Calculated properties

compound; space group; system; functional; remark; result; experiment
α-V2O5; Pmmn, no. 59; -; optB88-vdW; -; "calculated largest spacing between adjacent energy levels near the Fermi level 1.785 eV; calculated HOMO-LUMO energy gap ΔE_HL 1.785 eV"; optical gap 2.2 eV (orthorhombic, single crystal, optical absorption edge)
Ba3InS4Cl; I4/mcm; neutral O interstitial, 36-atom cell; DFT-PBEsol; -; "calculated largest spacing between adjacent energy levels near the Fermi level 2.732 eV; calculated HOMO-LUMO energy gap ΔE_HL 2.732 eV"; -
Ag3PtF7; Cm; neutral Pt-on-Ag antisite (8-fold site), 33-atom cell; LC-ωPBE; doubtful; calculated largest spacing between adjacent energy levels near the Fermi level 5.955 eV; -
kesterite ZnCu2GeS4; -; -; SCAN; -; "calculated largest spacing between adjacent energy levels near the Fermi level 0.934 eV; calculated HOMO-LUMO energy gap ΔE_HL 0.934 eV"; band gap 2.11 eV (10 K, optical transmission)
BaLaF5; C2/c; neutral La-on-Ba antisite, 28-atom cell; optB88-vdW; -; "calculated largest spacing between adjacent energy levels near the Fermi level 6.004 eV; calculated HOMO-LUMO energy gap ΔE_HL 0.544 eV"; -
IrZnF6; R-3, no. 148; -; r²SCANh; -; "calculated largest spacing between adjacent energy levels near the Fermi level 2.054 eV; calculated HOMO-LUMO energy gap ΔE_HL 1.518 eV; highest spin moment of any atom 0.780 μB"; -
MnCaSrSe3; Cmcm, no. 63; iodine-on-selenium substitution (6-fold site), 1 in 18; optPBE-vdW; not the ground state; "calculated largest spacing between adjacent energy levels near the Fermi level 0.704 eV; calculated HOMO-LUMO energy gap ΔE_HL 0.000 eV"; -
fergusonite TaLuO4; C2/c, no. 15; tellurium-on-tantalum substitution, 1 in 4; DFT-HSE06; -; "calculated largest spacing between adjacent energy levels near the Fermi level 2.238 eV; calculated HOMO-LUMO energy gap ΔE_HL 1.341 eV; total spin magnetic moment of the cell 1 μB; highest spin moment of any atom 0.185 μB"; -
Na2H4AlO4Cl; P4/nmm; neutral Cl interstitial, 48-atom cell; DFT-HSE06; -; "calculated largest spacing between adjacent energy levels near the Fermi level 3.098 eV; calculated HOMO-LUMO energy gap ΔE_HL 2.295 eV; total spin magnetic moment of the cell 1 μB; highest spin moment of any atom 0.372 μB"; -
Mg3GaAlN4; Cc; neutral Ga-on-Al antisite, 36-atom cell; r²SCAN0; -; "calculated largest spacing between adjacent energy levels near the Fermi level 4.304 eV; calculated HOMO-LUMO energy gap ΔE_HL 4.304 eV"; -
BeCa2N2; I4/mmm, no. 139; -; optB88-vdW+SOC; -; "calculated largest spacing between adjacent energy levels near the Fermi level 1.116 eV; calculated HOMO-LUMO energy gap ΔE_HL 1.116 eV"; -
Ga3In5P6Sb2; Fmm2, no. 42; neutral indium vacancy defect (next to 4 P), 32-atom cell; DFT-HSE06; -; "calculated largest spacing between adjacent energy levels near the Fermi level 0.902 eV; calculated HOMO-LUMO energy gap ΔE_HL 0.000 eV"; -